Compound & Space group & Theory & Remark & ΔH$_f$ [eV per atom] & observed \\
\hline
RuBi$_2$FeO$_6$ & C2/m & GGA-PBE & doubtful: it includes the strain energy of another functional's geometry & -0.91 & - \\
SbGaNAs & P3m1 & GGA-PBE & - & 0.29 & - \\
BaPbTi$_2$O$_6$ & I4mm & GGA-PBEsol & - & -2.77 & - \\
WRu$_3$ & R$\bar{3}$m & PET-OMAD-S (machine-learned potential) & - & 0.39 & - \\
RuZrN2 & P-6m2 & PET-OMat-S (machine-learned potential) & - & -0.22 & - \\
InNbO$_4$ & P$\bar{4}$m2 & MACE-MPA-0 (machine-learned potential) & - & -2.20 & - \\
Ag$_5$BiS$_4$Cl$_2$ & Amm2 & GGA-PBEsol & - & -0.17 & - \\
W$_6$AlSiC$_4$ & P$\bar{6}$m2 & r²SCAN & doubtful: it includes the strain energy of another functional's geometry & 0.17 & - \\
Mo3SnSe8 & Pmm2 & PET-MAD-S 1.6 (machine-learned potential) & doubtful: it includes the strain energy of another functional's geometry & -0.46 & - \\
HfZrO$_4$ & Pmmn & SevenNet-0+D3(BJ) (machine-learned potential) & - & -3.51 & - \\
Tl$_4$SnS$_4$ & P$\bar{4}$3m & r²SCAN & doubtful: it includes the strain energy of another functional's geometry & -0.41 & - \\
Pt$_2$P & Fm$\bar{3}$m & PET-OMat-S (machine-learned potential) & - & -0.25 & - \\
ScAlO3 & R3c & PW91 & - & -3.33 & - \\
ZrSi3C4 & R3m & GGA-PBEsol & - & 0.64 & - \\
TaTi$_3$Si$_4$ & Pmmm & r²SCAN & doubtful: it includes the strain energy of another functional's geometry & -0.44 & - \\
Cd$_4$As$_2$Se & P$\bar{6}$m2 & r²SCAN & - & -0.25 & - \\
InSb$_5$Al$_2$N$_8$ & I$\bar{4}$m2 & PET-OMat-S (machine-learned potential) & - & 0.35 & - \\
γ-TiCu & - & GGA-PBEsol & - & -0.16 & formation enthalpy = -19.2 kJ/mol (powder, high-temperature calorimetry) \\
alpha-quartz GeO2 & P3221 & MS2 & doubtful: it includes the strain energy of another functional's geometry & -1.81 & formation enthalpy = -537.6 kJ/mol, or -1.857 eV/atom (hexagonal) \\
Ni$_4$GeSi$_3$ & Pm & PET-OMat-S (machine-learned potential) & - & -0.42 & - \\
AgB & P63/mmc & GGA-PBEsol & - & 0.47 & - \\
Pb$_4$Fe$_6$O$_{13}$ & Fmm2 & PBE+U & - & -1.56 & - \\
LaNaOS & P4/nmm & GGA-PBE & - & -2.30 & - \\
Be$_2$ZnH$_6$ & C222 & GGA-PBEsol & - & 0.04 & - \\